{"formula": "Ge3 La1 Pt1", "sg": "No. 10", "xc": "PET-MAD-S 1.6 (machine-learned potential)", "remark": "without LO-TO splitting", "highest-frequency Γ mode without LO–TO splitting [1/cm]": 253}
{"formula": "As1 Hf1 P1 Ti1", "sg": "No. 164", "xc": "PET-MAD-S 1.6 (machine-learned potential)", "remark": "without LO-TO splitting", "highest-frequency Γ mode without LO–TO splitting [1/cm]": 393}
{"formula": "ordered CoGa0.8Al0.2", "sg": "No. 123", "xc": "DFT-PBEsol", "remark": "without LO-TO splitting", "highest-frequency Γ mode without LO–TO splitting [1/cm]": 369}
{"formula": "MgScNi", "sg": "Cmcm", "xc": "DFT-PBEsol", "remark": "without LO-TO splitting", "highest-frequency Γ mode without LO–TO splitting [1/cm]": 267}
{"formula": "Ag1 Ni2 Si1", "sg": "No. 123", "xc": "DFT-PBEsol", "remark": "without LO-TO splitting", "highest-frequency Γ mode without LO–TO splitting [1/cm]": 356}
{"formula": "O6 V2 Zn1", "sg": "No. 38", "xc": "DFT-r2SCAN", "remark": "without LO-TO splitting", "highest-frequency Γ mode without LO–TO splitting [1/cm]": 1078, "expt.": "O6 V2 Zn1 (C2/m): highest zone-centre phonon = 914 cm⁻¹ (powder, Raman)"}
{"formula": "Rh5Pt3", "sg": "P4/mmm", "xc": "DFT-PBEsol", "remark": "without LO-TO splitting", "highest-frequency Γ mode without LO–TO splitting [1/cm]": 237}
{"formula": "Cr1 Ge1 Ta1", "sg": "No. 189", "xc": "MACE-MPA-0 (machine-learned potential)", "remark": "without LO-TO splitting", "highest-frequency Γ mode without LO–TO splitting [1/cm]": 287}
{"formula": "Al1 Cu1 S1 Se1", "sg": "No. 9", "xc": "DFT-PBEsol", "remark": "without LO-TO splitting", "highest-frequency Γ mode without LO–TO splitting [1/cm]": 424}
{"formula": "Cs2 F6 Ir1 K1", "sg": "No. 225", "xc": "PET-MAD-S 1.6 (machine-learned potential)", "remark": "without LO-TO splitting", "highest-frequency Γ mode without LO–TO splitting [1/cm]": 544}
{"formula": "Bi2 O4 Zn1", "sg": "No. 12", "xc": "SevenNet-l3i5 (machine-learned potential)", "remark": "without LO-TO splitting", "highest-frequency Γ mode without LO–TO splitting [1/cm]": 490}
{"formula": "Cu2CrS4", "sg": "I-42m", "xc": "rVV10", "remark": "without LO-TO splitting", "highest-frequency Γ mode without LO–TO splitting [1/cm]": 450}